Simulation summary

KTaO3 (space group Pm-3m), +1.2% uniaxial strain along [001] / PBEsol0 / computed band gap: 4.19 eV; vs experimental value: unstrained KTaO3 (cubic perovskite, Pm-3m): band gap 3.57 eV (electroreflectance)
In2GaAl3P6 (space group P-4m2) / M06-2X / computed band gap: 4.28 eV
CsCl-type CaO / OFR2 / computed band gap: 2.93 eV; vs experimental value: CaO (Fm-3m): band gap 7.0 eV
Au3PtGa4 (space group P4/mmm) / HISS+SOC / computed band gap: 0.00 eV
orthorhombic ordered Sn0.25Si0.75 (space group Pmmn), -4.5% uniaxial strain along [010], other dimensions held / CAM-B3LYP / computed band gap: 3.40 eV
tetragonal Ta5W (space group P4/mmm) / HSE12+SOC / computed band gap: 0.00 eV
tetragonal InAl2P3 (space group I-4m2) / DD-RSH-CAM / computed band gap: 2.29 eV
monoclinic CsTlIn2I4 (space group P2/m), -0.5% uniaxial strain along [010] / hybrid DFT (HSE06) / computed band gap: 2.66 eV
monoclinic LuDyO4 (space group Cm) / TM / computed band gap: 0.70 eV
trigonal YBi3Se4F4 (space group P3m1) / DD-RSH-CAM / computed band gap: 2.62 eV
orthorhombic KCN (space group Pmmn) / DFT (r2SCAN) / computed band gap: 5.65 eV
triclinic ordered ZrTa1.5Nb1.5O6 (space group P1) / r2SCAN+D3(BJ)-ATM / computed band gap: 1.19 eV
tetragonal NiTa2O6 (space group P4_2/mnm) / DFT (r2SCAN) / computed band gap: 2.41 eV
AuAlSe2 (space group I-42d) / DD-PBE0 / computed band gap: 0.91 eV
monoclinic ordered CdBr1.5Cl1.5 (space group C2) / GW (G0W0 from HSE06) / computed band gap: 5.71 eV
wurtzite BeO (space group P6_3mc), +4.5% shear strain between [1-100] and [11-20] / PBE0-1/3 / computed band gap: 11.12 eV; vs experimental value: unstrained BeO (P63mc): band gap 10.59 eV (ground-state structure, not zinc-blende)
monoclinic SnSiGe5C (space group Cm) / DFT (r2SCAN) / computed band gap: 0.00 eV
monoclinic ordered Mg2Ta0.5Nb0.5N3 (space group Cm) / hybrid DFT (HSE06) / computed band gap: 3.84 eV
trigonal GaAlBAs3 (space group P3m1), -1.5% biaxial strain in the (0001) plane / hybrid DFT (HSE06) / computed band gap: 1.17 eV
orthorhombic Ti3NiPd2Ge3 (space group Amm2) / DFT (r2SCAN) / computed band gap: 0.00 eV
rhombohedral LiGeP (space group R3m) / DFT-PBEsol / computed band gap: 0.23 eV
monoclinic CoPt2Ni (space group P2/m), +1.2% biaxial strain in the (001) plane / DFT (LDA) / computed band gap: 0.00 eV
hcp Mg, -3.6% uniaxial strain along [11-20] / DFT (r2SCAN) / computed band gap: 0.00 eV; vs experimental value: unstrained Mg (hex, P63/mmc): band gap 0 eV (a metal, no gap)
trigonal NaSrLaBr6 (space group P3) / DD-RSH-CAM / computed band gap: 6.37 eV